First-principles data

DFT (PBEsol) run on sodium tetrahydroborate (NaBH₄) (space group P4₂/nmc) finished: shear modulus of a randomly oriented polycrystal = 11.7 GPa, effective isotropic Young modulus Y = 29.7 GPa, isotropic transverse contraction ratio = 0.270
optB88-vdW run on barium manganese fluoride (BaMnF₄) (space group Cmc2₁) finished: shear modulus of a randomly oriented polycrystal = 21.3 GPa, effective isotropic Young modulus Y = 56.6 GPa, isotropic transverse contraction ratio = 0.329, stiffness matrix element C11 = 135 GPa, stiffness matrix element C12 = 42.4 GPa, stiffness matrix element C13 = 58.8 GPa
BEEF-vdW run on KI (space group Fm-3m) finished: shear modulus of a randomly oriented polycrystal = 6.37 GPa, effective isotropic Young modulus Y = 16.1 GPa, isotropic transverse contraction ratio = 0.264, stiffness matrix element C11 = 27.0 GPa, stiffness matrix element C12 = 3.5 GPa, stiffness matrix element C13 = 3.5 GPa [experiment: shear modulus = 5.8 GPa (polycrystal, 298 K), Young's modulus = 14 GPa, Poisson's ratio = 0.29 (isotropic average of measured elastic constants), C11 = 27.71 GPa (NaCl type, single crystal, 298 K), C12 = 4.3 GPa (cubic, single crystal, 298 K)]
hybrid DFT (HSE06) run on eitelite Na₂Mg(CO₃)₂ finished: shear modulus of a randomly oriented polycrystal = 38.3 GPa, effective isotropic Young modulus Y = 96.8 GPa, isotropic transverse contraction ratio = 0.265, stiffness matrix element C11 = 177 GPa, stiffness matrix element C12 = 46.3 GPa, stiffness matrix element C13 = 26.4 GPa
OFR2 run on magnesium plumbide (Mg₂Pb) (space group Fm3̄m) finished: shear modulus of a randomly oriented polycrystal = 31.7 GPa, effective isotropic Young modulus Y = 75.5 GPa, isotropic transverse contraction ratio = 0.190, stiffness matrix element C11 = 75.8 GPa, stiffness matrix element C12 = 23.0 GPa, stiffness matrix element C13 = 23.0 GPa [experiment: shear modulus = 28.4 GPa (Voigt average from measured stiffnesses), Young's modulus = 68.2 GPa, Poisson's ratio = 0.21, C11 = 71.7 GPa, C12 = 22.1 GPa]
r2SCAN+rVV10 run on AlB2-type zirconium diboride finished: shear modulus of a randomly oriented polycrystal = 241 GPa, effective isotropic Young modulus Y = 544 GPa, isotropic transverse contraction ratio = 0.131, stiffness matrix element C11 = 583 GPa, stiffness matrix element C12 = 55.2 GPa, stiffness matrix element C13 = 124 GPa [experiment: shear modulus = 221 GPa, Young's modulus = 489 GPa (AlB2 type (C32), ceramic, 99.8% dense), Poisson's ratio = 0.135 (single crystal, 300 K, rectangular parallelepiped resonance), C11 = 568 GPa (hexagonal), C12 = 56.9 GPa (single crystal, 300 K), C13 = 120.5 GPa (single crystal, 300 K)]
optB88-vdW run on wurtzite CdS (space group P63mc) finished: shear modulus of a randomly oriented polycrystal = 15.4 GPa, effective isotropic Young modulus Y = 42.2 GPa, isotropic transverse contraction ratio = 0.375, stiffness matrix element C11 = 77.7 GPa, stiffness matrix element C12 = 48.5 GPa, stiffness matrix element C13 = 41.3 GPa [experiment: shear modulus = 15 GPa (hexagonal, 293 K, polycrystal average from single-crystal data), Young's modulus = 42 GPa, Poisson's ratio = 0.38 (hexagonal, 293 K, polycrystal average from single-crystal data), C11 = 84.3 GPa (wurtzite), C12 = 58.1 GPa (hexagonal, single crystal), C13 = 47.5 GPa (hexagonal, single crystal, 298 K)]
BLYP run on CeRu₂Si₂ (space group I4/mmm) finished: shear modulus of a randomly oriented polycrystal = 65.8 GPa, effective isotropic Young modulus Y = 163 GPa, isotropic transverse contraction ratio = 0.239, stiffness matrix element C11 = 206 GPa, stiffness matrix element C12 = 103 GPa, stiffness matrix element C13 = 50.8 GPa [experiment: C11 = 214.5 GPa (tetragonal ThCr2Si2-type, 300 K, elastic constants reported in earlier work), C12 = 67 GPa (tetragonal ThCr2Si2-type, 300 K, elastic constants reported in earlier work), C13 = 80.6 GPa (tetragonal ThCr2Si2-type, 300 K, elastic constants reported in earlier work)]
rVV10 run on CsCl-type LaAg (space group Pm3̄m) finished: shear modulus of a randomly oriented polycrystal = 13.7 GPa, effective isotropic Young modulus Y = 38.0 GPa, isotropic transverse contraction ratio = 0.382, stiffness matrix element C11 = 62.9 GPa, stiffness matrix element C12 = 49.1 GPa, stiffness matrix element C13 = 49.1 GPa [experiment: C11 = 60.3 GPa (270 K, elastic constant measurement), C12 = 43.2 GPa (270 K, elastic constant measurement)]
PBE+D3 run on carobbiite (potassium fluoride) finished: shear modulus of a randomly oriented polycrystal = 17.9 GPa, effective isotropic Young modulus Y = 45.2 GPa, isotropic transverse contraction ratio = 0.267, stiffness matrix element C11 = 70.5 GPa, stiffness matrix element C12 = 13.4 GPa, stiffness matrix element C13 = 13.4 GPa [experiment: shear modulus = 16 GPa, Young's modulus = 41 GPa, Poisson's ratio = 0.28, C11 = 65.8 GPa (rock salt, single crystal), C12 = 14.6 GPa (single crystal, 300 K)]
optB86b-vdW run on half-Heusler LaPdBi finished: shear modulus of a randomly oriented polycrystal = 33.8 GPa, effective isotropic Young modulus Y = 88.4 GPa, isotropic transverse contraction ratio = 0.307, stiffness matrix element C11 = 133 GPa, stiffness matrix element C12 = 47.9 GPa, stiffness matrix element C13 = 47.9 GPa [experiment: Young's modulus = 83 GPa (half-Heusler, polycrystal, spark plasma sintered, PEM)]
DFT (r2SCAN) run on Bi2Ga4O9 (space group Pbam) finished: shear modulus of a randomly oriented polycrystal = 57.4 GPa, effective isotropic Young modulus Y = 145 GPa, isotropic transverse contraction ratio = 0.267, stiffness matrix element C11 = 144 GPa, stiffness matrix element C12 = 77.4 GPa, stiffness matrix element C13 = 60.5 GPa
MS2 run on α-ZrCr₂ finished: shear modulus of a randomly oriented polycrystal = 45.6 GPa, effective isotropic Young modulus Y = 127 GPa, isotropic transverse contraction ratio = 0.391, stiffness matrix element C11 = 241 GPa, stiffness matrix element C12 = 170 GPa, stiffness matrix element C13 = 170 GPa
optB86b-vdW run on rock-salt rubidium fluoride finished: shear modulus of a randomly oriented polycrystal = 14.8 GPa, effective isotropic Young modulus Y = 38.0 GPa, isotropic transverse contraction ratio = 0.285, stiffness matrix element C11 = 65.4 GPa, stiffness matrix element C12 = 11.5 GPa, stiffness matrix element C13 = 11.5 GPa [experiment: shear modulus = 13 GPa (rocksalt), Young's modulus = 33.35 GPa (NaCl structure, polycrystal, 298 K, Voigt-Reuss-Hill average of single-crystal constants, from single-crystal elastic constants), Poisson's ratio = 0.276 (298.15 K), C11 = 55.25 GPa (NaCl structure, single crystal, 298 K, adiabatic, ultrasonic), C12 = 13.5 GPa]
r2SCAN0 run on LuLF (LiLuF₄) (space group I4₁/a) finished: shear modulus of a randomly oriented polycrystal = 37.8 GPa, effective isotropic Young modulus Y = 100 GPa, isotropic transverse contraction ratio = 0.327, stiffness matrix element C11 = 142 GPa, stiffness matrix element C12 = 61.6 GPa, stiffness matrix element C13 = 70.2 GPa
BEEF-vdW run on orthorhombic tin(II) selenide (space group Pnma) finished: shear modulus of a randomly oriented polycrystal = 12.5 GPa, effective isotropic Young modulus Y = 31.1 GPa, isotropic transverse contraction ratio = 0.240, stiffness matrix element C11 = 33.8 GPa, stiffness matrix element C12 = 5.7 GPa, stiffness matrix element C13 = 7.6 GPa [experiment: shear modulus = 16 GPa (α), Young's modulus = 39 GPa (α), Poisson's ratio = 0.37 (ultrasonic pulse echo)]
PBE+U run on zircon dysprosium vanadate finished: shear modulus of a randomly oriented polycrystal = 49.9 GPa, effective isotropic Young modulus Y = 133 GPa, isotropic transverse contraction ratio = 0.329, stiffness matrix element C11 = 230 GPa, stiffness matrix element C12 = 45.1 GPa, stiffness matrix element C13 = 83.0 GPa [experiment: C11 = 242 GPa, C12 = 50 GPa]
optB88-vdW run on GdPdBi (space group F-43m) finished: shear modulus of a randomly oriented polycrystal = 34.2 GPa, effective isotropic Young modulus Y = 89.5 GPa, isotropic transverse contraction ratio = 0.307, stiffness matrix element C11 = 123 GPa, stiffness matrix element C12 = 54.5 GPa, stiffness matrix element C13 = 54.5 GPa [experiment: Young's modulus = 102 GPa (half-Heusler, polycrystal, spark plasma sintered, PEM)]
DFT (PBEsol) run on BaV2O6·H2O (space group P212121) finished: shear modulus of a randomly oriented polycrystal = 17.2 GPa, effective isotropic Young modulus Y = 44.1 GPa, isotropic transverse contraction ratio = 0.282, stiffness matrix element C11 = 61.6 GPa, stiffness matrix element C12 = 28.7 GPa, stiffness matrix element C13 = 23.1 GPa
PBE0 run on MgAgAs-type hafnium nickel tin finished: shear modulus of a randomly oriented polycrystal = 88.8 GPa, effective isotropic Young modulus Y = 220 GPa, isotropic transverse contraction ratio = 0.238, stiffness matrix element C11 = 267 GPa, stiffness matrix element C12 = 76.1 GPa, stiffness matrix element C13 = 76.1 GPa [experiment: shear modulus = 65.9 GPa (half-Heusler, isotropic polycrystal, printed as c44, RUS), Young's modulus = 161.1 GPa (half-Heusler, polycrystal, RUS), Poisson's ratio = 0.223 (half-Heusler, polycrystal, hot-pressed)]
r2SCAN+D4 run on alpha-thallium metal finished: shear modulus of a randomly oriented polycrystal = 6.21 GPa, effective isotropic Young modulus Y = 17.6 GPa, isotropic transverse contraction ratio = 0.415, stiffness matrix element C11 = 39.3 GPa, stiffness matrix element C12 = 32.3 GPa, stiffness matrix element C13 = 28.3 GPa [experiment: shear modulus = 2.67 GPa, Young's modulus = 8.2 GPa, Poisson's ratio = 0.45 (polycrystal, 295 K), C11 = 40.8 GPa (single crystal, 300 K, ultrasonic pulse-echo), C12 = 35.4 GPa (hexagonal, single crystal, 298 K, adiabatic), C13 = 29 GPa (single crystal, 300 K, ultrasonic pulse-echo)]
BEEF-vdW run on chalcopyrite copper gallium telluride finished: shear modulus of a randomly oriented polycrystal = 22.4 GPa, effective isotropic Young modulus Y = 57.1 GPa, isotropic transverse contraction ratio = 0.276, stiffness matrix element C11 = 61.7 GPa, stiffness matrix element C12 = 32.9 GPa, stiffness matrix element C13 = 32.8 GPa [experiment: Young's modulus = 60.4 GPa (chalcopyrite, ultrasound)]
HSE06+D3 run on karrooite (magnesium dititanate) (space group Cmcm) finished: shear modulus of a randomly oriented polycrystal = 83.3 GPa, effective isotropic Young modulus Y = 218 GPa, isotropic transverse contraction ratio = 0.309, stiffness matrix element C11 = 358 GPa, stiffness matrix element C12 = 170 GPa, stiffness matrix element C13 = 120 GPa [experiment: Young's modulus = 250 GPa (298 K)]
RPBE run on EuO (space group Fm-3m) finished: shear modulus of a randomly oriented polycrystal = 56.9 GPa, effective isotropic Young modulus Y = 140 GPa, isotropic transverse contraction ratio = 0.228, stiffness matrix element C11 = 168 GPa, stiffness matrix element C12 = 44.7 GPa, stiffness matrix element C13 = 44.7 GPa [experiment: C11 = 192 GPa (78 K), C12 = 42 GPa (ultrasonic velocity)]
revPBE run on NaCrSi2O6 (space group C2/c) finished: shear modulus of a randomly oriented polycrystal = 68.9 GPa, effective isotropic Young modulus Y = 171 GPa, isotropic transverse contraction ratio = 0.244, stiffness matrix element C11 = 193 GPa, stiffness matrix element C12 = 77.9 GPa, stiffness matrix element C13 = 49.5 GPa
DFT (LDA) run on strontium germanate (SrGeO₃) (space group Pm3̄m) finished: shear modulus of a randomly oriented polycrystal = 138 GPa, effective isotropic Young modulus Y = 337 GPa, isotropic transverse contraction ratio = 0.218, stiffness matrix element C11 = 349 GPa, stiffness matrix element C12 = 124 GPa, stiffness matrix element C13 = 124 GPa
revPBE run on xenotime holmium orthophosphate finished: shear modulus of a randomly oriented polycrystal = 59.5 GPa, effective isotropic Young modulus Y = 154 GPa, isotropic transverse contraction ratio = 0.294, stiffness matrix element C11 = 220 GPa, stiffness matrix element C12 = 24.4 GPa, stiffness matrix element C13 = 88.0 GPa [experiment: Young's modulus = 170 GPa (polycrystal, 98% dense), Poisson's ratio = 0.299 (polycrystal, 98% dense)]
BEEF-vdW run on Ti2GaN (space group P63/mmc) finished: shear modulus of a randomly oriented polycrystal = 109 GPa, effective isotropic Young modulus Y = 265 GPa, isotropic transverse contraction ratio = 0.215, stiffness matrix element C11 = 295 GPa, stiffness matrix element C12 = 74.5 GPa, stiffness matrix element C13 = 96.0 GPa
rev-vdW-DF2 run on aluminum antimonide (AlSb) (space group F4̄3m) finished: shear modulus of a randomly oriented polycrystal = 29.2 GPa, effective isotropic Young modulus Y = 73.6 GPa, isotropic transverse contraction ratio = 0.260, stiffness matrix element C11 = 77.8 GPa, stiffness matrix element C12 = 37.6 GPa, stiffness matrix element C13 = 37.6 GPa [experiment: shear modulus = 31.9 GPa, Young's modulus = 83 GPa (polycrystal, 298 K), Poisson's ratio = 0.33 (zincblende), C11 = 89.39 GPa (sphalerite, 300 K, ultrasonic wave propagation), C12 = 44.2 GPa (ZnS type, single crystal, adiabatic)]
vdW-DF3-opt2 run on rhombohedral B4C (space group R-3m) finished: shear modulus of a randomly oriented polycrystal = 175 GPa, effective isotropic Young modulus Y = 418 GPa, isotropic transverse contraction ratio = 0.197, stiffness matrix element C11 = 501 GPa, stiffness matrix element C12 = 119 GPa, stiffness matrix element C13 = 77.0 GPa [experiment: shear modulus = 184 GPa (B4C type), Young's modulus = 450 GPa (rhombohedral, 293 K), Poisson's ratio = 0.17 (298 K)]
r2SCAN+D3 run on chalcopyrite CdSnAs2 (space group I-42d) finished: shear modulus of a randomly oriented polycrystal = 25.8 GPa, effective isotropic Young modulus Y = 67.3 GPa, isotropic transverse contraction ratio = 0.305, stiffness matrix element C11 = 79.8 GPa, stiffness matrix element C12 = 46.4 GPa, stiffness matrix element C13 = 47.0 GPa [experiment: Young's modulus = 75.3 GPa]
DFT (r2SCAN) run on skutterudite CeFe₄P₁₂ finished: shear modulus of a randomly oriented polycrystal = 146 GPa, effective isotropic Young modulus Y = 342 GPa, isotropic transverse contraction ratio = 0.168, stiffness matrix element C11 = 379 GPa, stiffness matrix element C12 = 68.0 GPa, stiffness matrix element C13 = 68.0 GPa